BiNbO4 (space group Pnna) by HSE06 => average volume per atom 14.0 A^3/atom; vs experiment: volume = 13.83 Å³/atom (diffraction)